Computed values

| formula | space group | method | volume [Å³ per atom] | measured |
|---|---|---|---|---|
| SnSi₂GeO₈ | P1 | rigid-ion Morse (force field) | 17 | - |
| Si₂GeC | P-4m2 | PET-OMAD-S (machine-learned potential) | 15 | - |
| Zn2STe | R3m | PBEsol | 23 | - |
| Hf2SnGeO8 | Immm | PBEsol | 12 | - |
| HfTiSi₄ | Amm2 | PET-MAD-S 1.6 (machine-learned potential) | 15 | - |
| Ge | - | LDA | 23 | volume = 22.63 Å³/atom (diffraction) |
| RbC₈ | P6/mmm | PET-OMat-S (machine-learned potential) | 14 | - |
| Ta3Nb3C2N4 | C2 | PBE | 12 | - |